{"compound": "K3Na3Sb2AsH3", "space_group": "R3", "method": "r²SCAN", "cell volume per atom [A^3/atom]": 27.7}
{"compound": "Li₂RbCsSe₂", "space_group": "P4mm", "method": "evGW0@PBEsol", "calculated smallest direct gap [eV]": 3.978}
{"compound": "NbLi₃O₄", "space_group": "I4̄2m", "method": "GAM", "cell volume per atom [A^3/atom]": 11.9, "measured": "NbLi3O4 (C2/m): volume = 9.48 Å³/atom (300 K, diffraction)"}
{"compound": "Al₆VTi", "space_group": "P4/mmm", "method": "LDA", "N(E) within ~0.2 eV of E_F [states/eV per atom]": 0.344}
{"compound": "CuGeSbTe", "space_group": "R3m", "method": "GGA-PBEsol", "Debye temperature from elastic wave velocities [K]": 212.0}
{"compound": "Al₅N₃O₃", "space_group": "Pmm2", "method": "LDA", "remark": "doubtful", "harmonic average of the effective mass of holes over crystal directions [m0]": 2.334}
{"compound": "CdZrO3", "space_group": "Pnma", "system": "on the lattice of CaZrO3", "method": "HSE03", "calculated smallest direct gap [eV]": 3.739}
{"compound": "Na8SeO3", "space_group": "Pm-3m", "method": "LDA", "remark": "doubtful: the cell and its end members may not have kept one structure", "alloy formation enthalpy from the Fm3̄m parent compounds Na₂O and Na₂Se [meV atom⁻¹]": 100.1}
{"compound": "rock-salt MgSe", "space_group": "Fm3̄m", "system": "+3.6% uniaxial strain along [001], other dimensions held", "method": "GGA-PBEsol", "static ε_r": 22.6}
{"compound": "InAlP2", "space_group": "I-42d", "system": "+3% biaxial strain in the (001) plane", "method": "HISS+SOC", "calculated band gap [eV]": 2.25, "measured": "In0.5Al0.5P (zincblende random alloy, F-43m): smallest direct gap = 2.6 eV (film, low-temperature optical absorption)"}
{"compound": "Al₂In₄N₃P₃", "space_group": "C222", "method": "r²SCAN", "theoretical density [g cm⁻³]": 4.917, "average nearest-neighbor distance ⟨d_NN⟩ [angstrom]": 2.178, "lattice constant a [angstrom]": 5.244, "lattice parameter b [angstrom]": 15.94, "c [angstrom]": 5.238, "mean bond length between the In site and its 4 nearest neighbours [angstrom]": 2.359}
{"compound": "PbHgSe2", "space_group": "R3m", "method": "rVV10", "remark": "without LO-TO splitting", "ω_max(Γ) [cm⁻¹]": 156}
{"compound": "LaCd₂S₃", "space_group": "P3̄m1", "method": "HSE", "cell volume per atom [A^3/atom]": 22.3}
{"compound": "AlGaCu₂Te₄", "space_group": "I4̄", "method": "GGA-PBEsol", "cell volume per atom [A^3/atom]": 26.8}
{"compound": "3R-MoS2", "space_group": "R3m", "system": "-1% uniaxial strain along [1-100]", "method": "TASK", "calculated smallest direct gap [eV]": 2.063}
{"compound": "InPS₂Se₂", "space_group": "P1", "method": "r²SCAN", "m_e* [m0]": 1.04}
{"compound": "SnTi₃", "space_group": "Pm3̄m", "system": "+0.5% uniaxial strain along [111]", "method": "vdW-DF-cx", "min. optical phonon freq. at Γ (imag. as negative) [cm⁻¹]": 163.1}
{"compound": "HgSn₃S₄", "space_group": "Cmmm", "method": "r²SCAN", "ΔH_f [eV per atom]": -0.33}
{"compound": "Pb₂Cd₃ZnSr₂Si₂", "space_group": "C2", "method": "PET-OMat-S (machine-learned potential)", "ΔH_f [eV per atom]": -0.17}
{"compound": "Al₃CoRu₂Ti₃", "space_group": "P6̄2m", "method": "HSE", "ΔH_f [eV per atom]": -0.60}
{"compound": "Sn₃CdO₄", "space_group": "Amm2", "system": "+2% biaxial strain in the (001) plane, other dimensions held", "method": "r2SCAN+D3(BJ)", "average nearest-neighbor distance ⟨d_NN⟩ [angstrom]": 2.184, "shortest center-to-vertex distance in the Cd coordination polyhedron [angstrom]": 2.234, "distance from Cd to its farthest first-shell neighbor [angstrom]": 2.267}
{"compound": "Mo2W2Se3S5", "space_group": "Cm", "method": "vdW-DF2", "cell volume per atom [A^3/atom]": 21.4}
{"compound": "Bi₂Ag₂S₃Se", "space_group": "C2", "method": "r²SCAN", "mean bond length between the Bi site and its 4 nearest neighbours [angstrom]": 2.785}
{"compound": "AlSiS", "space_group": "R3̄m", "method": "rev-vdW-DF2", "cell volume per atom [A^3/atom]": 21.6}